DFT results

## Ga<sub>3</sub>Lu (space group Pm-3m, #221), [111] axis strained uniaxially by +1.5%
optB88-vdW results
computed band gap: 0.00 eV
experiment: unstrained Ga3Lu (Pm-3m): band gap 0 eV (a metal, no gap)

## RuNi3Si8 (space group P4/mmm)
WC results
computed band gap: 0.00 eV

## beta-MgCl2 (space group P-3m1)
PBE+D4 results
computed band gap: 5.57 eV
experiment: MgCl2 (R-3m): band gap 9.2 eV

## GaSbSeTe<sub>2</sub> (space group Imm2, #44)
PBE results
computed band gap: 0.00 eV

## KVOTe (space group Pmm2)
HSE06 results
computed band gap: 0.00 eV

## argutite (GeO<sub>2</sub>), [001] axis strained uniaxially by +0.75%
GW (G0W0 from PBEsol) results
computed band gap: 3.56 eV
experiment: unstrained GeO2 (rutile, P42/mnm): band gap 4.6 eV (single crystal, spectroscopic ellipsometry)

## ordered GaSe<sub>0.75</sub>S<sub>0.25</sub> (space group P3m1, #156)
GW (G0W0 from PBEsol) results
computed band gap: 1.68 eV

## cubic SnCsBr<sub>3</sub>
PBEsol results
computed band gap: 0.16 eV

## ZrMo5N6 (space group C2/m)
LDA results
computed band gap: 0.00 eV

## CdSnO3 (space group Cm), -1% biaxial strain in the (100) plane
HSE06@PBE results
computed band gap: 1.90 eV
experiment: unstrained CdSnO3 (perovskite): band gap 3.0 eV

## CoInCu (space group P3m1)
PBEsol results
computed band gap: 0.00 eV

## AlBAs<sub>2</sub> (space group I2<sub>1</sub>2<sub>1</sub>2<sub>1</sub>, #24), uniaxial strain ∥ [001]: -3%, transverse dimensions constant
r2SCAN results
computed band gap: 0.92 eV

## VLaO<sub>3</sub> (space group Pnma, #62), ISPIN = 1
PBE results
computed band gap: 0.00 eV
experiment: VLaO3 (Pnma): optical gap 1.0 eV (indirect absorption edge, approximate)

## α-cristobalite SiO<sub>2</sub>, pressure: 2.5 GPa
HSEsol results
computed band gap: 7.48 eV
experiment: SiO2 (phase not stated) at ambient pressure: band gap 9.0 eV (300 K)

## ordered Cd<sub>0.5</sub>Zn<sub>0.5</sub>S (space group P-4m2, #115), [110] axis strained uniaxially by +2%
PBE results
computed band gap: 1.32 eV

## wurtzite CdTe (space group P6<sub>3</sub>mc, #186)
r2SCAN results
computed band gap: 1.30 eV
experiment: CdTe (P63mc): band gap 1.47 eV (film, UV-Vis absorption)

## ordered GeS<sub>0.25</sub>Se<sub>0.75</sub> (space group Pm, #6)
HSE06@PBE results
computed band gap: 1.58 eV
experiment: GeS0.25Se0.75 (alloy, Pnma): band gap 1.27 eV (nanostructure, diffuse reflectance)

## ordered Hf<sub>0.5</sub>Zr<sub>0.5</sub>SSe, freestanding sheet, biaxial strain ε<sub>∥</sub> = +2%
HSE03 results
computed band gap: 1.45 eV

## hcp Ru (space group P63/mmc), +0.75% biaxial strain in the (10-10) plane
rSCAN results
computed band gap: 0.00 eV
experiment: unstrained Ru (hexagonal, P63/mmc): band gap 0 eV (a metal, no gap)

## Ga4Al2P3As3 (space group P3m1), +1% uniaxial strain along [11-20]
HSE06@PBE results
computed band gap: 1.51 eV

## Sr2RuSnO6 (space group I4/m)
SCAN results
computed band gap: 0.00 eV

## HfSTe, freestanding sheet
RPBE results
remark: doubtful: the gap is so narrow that the bands may be crossed or inverted
computed band gap: 0.14 eV

## rhombohedral GeTe, biaxially strained by -2% in the (0001) plane
HSE03 results
computed band gap: 0.23 eV
experiment: unstrained GeTe (distorted rock salt, R3m): band gap 0.6 eV

## PtAg<sub>2</sub>F<sub>6</sub> (space group P-3m1, #164)
HSE06 results
computed band gap: 4.01 eV

## ScLuSi<sub>2</sub>O<sub>7</sub> (space group C2, #5)
HSEsol results
computed band gap: 6.65 eV

## ordered In<sub>0.25</sub>Ga<sub>0.5</sub>Al<sub>0.25</sub>As (space group Pm, #6), uniaxial strain ∥ [010]: +2.4%, transverse dimensions constant
HSE06@PBE results
computed band gap: 1.04 eV

## cristobalite-type AlPO<sub>4</sub> (space group I-4, #82), with the lattice vectors of AlAsO<sub>4</sub>
PBE0@PBE results
computed band gap: 8.15 eV
experiment: unstrained AlPO4 (phase not stated): optical gap 8.1 eV

## Al<sub>5</sub>Ga<sub>2</sub>P<sub>2</sub>As<sub>5</sub> (space group R3m, #160)
PBE results
computed band gap: 1.13 eV

## TaS<sub>2</sub>, freestanding sheet, biaxial strain ε<sub>∥</sub> = -1.5%
MS2 results
computed band gap: 0.00 eV

## magnesite (MgCO<sub>3</sub>)
PBE0@PBE results
computed band gap: 7.89 eV

## ordered InGa<sub>0.5</sub>Al<sub>0.5</sub>O<sub>3</sub> (space group R3, #146), -4.5% biaxial strain in (0001), no Poisson relaxation
LDA results
computed band gap: 2.63 eV

## IrAg (space group Cmmm)
r2SCAN results
computed band gap: 0.00 eV